{"compound": "copper diphosphide (CuP₂)", "space_group": "P2₁/c", "method": "an optimally tuned hybrid with spin-orbit coupling", "calculated E_gap [eV]": 1.4, "measured": "band gap = 1.51 eV (optical absorption edge at room temperature)"}
{"compound": "defect chalcopyrite mercury indium selenide", "method": "ensemble Monte Carlo (on r2SCAN's valleys corrected by HSE06)", "(v_peak − vd(2E_peak))/v_peak for electrons [%]": 30, "electron vd,max [10⁷ cm/s]": 1.58, "field E at which electron vd reaches 90% of v_max [kV/cm]": 17, "longitudinal electron mobility (∥ E, Monte Carlo) [cm2/V·s]": 830, "field E_peak of maximum electron drift velocity [kV/cm]": 22, "ensemble-averaged electron energy at a field strength of 100 kV/cm [eV]": 1.044}
{"compound": "ZnSe2", "space_group": "P-421m", "method": "QSGW", "calculated E_gap [eV]": 2.8}
{"compound": "K₂HfSi₃O₉", "space_group": "P6₃/m", "method": "HSE06", "optical dielectric constant": 2.58, "minimum optical phonon frequency at q = 0 [cm⁻¹]": 73, "frequency of the highest optical mode at the Γ point (LO–TO splitting included) [cm⁻¹]": 1168}
{"compound": "ScHf", "space_group": "Pmma", "method": "r2SCAN", "V/N [Å^3/atom]": 23}
{"compound": "TaZnAl", "space_group": "Cmcm", "system": "(001) surface", "method": "r2SCAN", "surface energy per unit area [J/m^2]": 2.1}
{"compound": "Co3P", "space_group": "I-4", "method": "r2SCAN", "formation energy per atom [eV atom⁻¹]": -0.3}
{"compound": "La₂SnTe", "space_group": "C2/c", "system": "temperature: 300, mass of: La, mass: 60.0", "method": "Boltzmann equation in the hybrid HSE06, with La's mass set to 60", "remark": "without scattering by electrons; metallic, and in good metals electrons carry most of the heat; the lattice part leaves out scattering by electrons, so may be too high", "κph,b (300 K, HSE06 BTE, modified mass for one atomic species) [W m⁻¹ K⁻¹]": 11.17, "HSE06 phonon thermal conductivity in the c direction at room temperature from the Boltzmann transport equation with the mass of one atomic species changed [W m⁻¹ K⁻¹]": 11.46}